Task: estimate the r2SCAN result for Cu3AgSe2 (R-3m, #166).
Answer: heat of formation -0.05 eV per atom

Task: estimate the LDA result for TiBr2 (P-3m1, #164).
Answer: volume 21.6 A^3/atom

Task: estimate the r2SCAN result for AlIn7As8 (P-42m, #111).
Answer: calculated electronic band gap 0.37 eV

Task: estimate the MACE-MPA-0 (machine-learned potential) result for MgCu2-type Zn2Zr (under an applied pressure of 7.5 GPa) (remark: without LO-TO splitting).
Answer: highest phonon wavenumber at q = 0 (without LO–TO splitting) 259 cm-1

Task: estimate the PBE result for Zn3Mo (Pm-3m, #221).
Answer: bulk modulus B 138 GPa

Q: What does PET-OMat-S (machine-learned potential) give for AlSb (Cmcm, #63)?
A: The volume is 24.7 A^3/atom.
As measured, AlSb (F-43m) has a volume of 28.86 Å³/atom (diffraction).

Q: What does PBE give for In2CuLiSe4 (I-4, #82) ((001) in-plane biaxial strain of -3.6%, no out-of-plane cell relaxation) (remark: without LO-TO splitting)?
A: The highest phonon wavenumber at q = 0 (without LO–TO splitting) is 411 cm-1.

Q: What does r2SCAN give for Ta2AgSb3 (P-4m2, #115)?
A: The volume is 20.8 A^3/atom.

Task: estimate the r2SCAN result for YLuAl2O6 (I-42m).
Answer: calculated minimum direct energy gap 4.365 eV

Q: What does r2SCAN give for orthorhombic MgSiN2 (Pna21, #33) (+1% (010) biaxial strain)?
A: The calculated electronic band gap is 4.67 eV.
Measurements on unstrained MgSiN2 (Pna21) find a band gap of 5.6 eV (X-ray emission and absorption).

Q: What does PBE give for cubic ScN?
A: The lattice parameter a is 4.506 angstrom, the theoretical density is 4.280 g/cm^3 and the ⟨dNN⟩ is 2.253 angstrom.
When it is measured, a = 4.509 Å (diffraction) and the density is 4.21 g/cm³ (cubic, theoretical density).

Q: What does vdW-DF-cx give for Mg2CdZn3O6 (Cm)?
A: The hole effective mass mh* harmonically averaged over directions is 0.732 m_e.

Q: What does PBE give for L10 PdFe (P4/mmm, #123) (collinear AFM, moments changing sign from one (110) plane to the next) (remark: doubtful: it includes the strain energy of another functional's geometry)?
A: The energy relative to the ferromagnetically initialized state is 302.1 meV per Fe atom.

Q: What does r2SCAN give for CaSO4 (F-43m, #216) ([111] axis strained uniaxially by -1%) (remark: doubtful)?
A: The hole effective mass mh* harmonically averaged over directions is 4.039 m_e.

Q: What does GFN1-xTB (tight binding) give for Ag2I3 (R-3c, #167) (under an applied pressure of 2 GPa)?
A: The electronic density of states near the Fermi level (within about 0.2 eV) is 0.921 states/eV per atom.

Task: estimate the PET-OMat-S+D3(BJ) (machine-learned potential) result for tetradymite-type Sb2SeTe2 (R-3m) (-0.8% biaxial strain in the (0001) plane).
Answer: volume 29.8 A^3/atom
Measurements on unstrained Sb2SeTe2 (R-3m) find a volume of 30.32 Å³/atom (302 K, diffraction).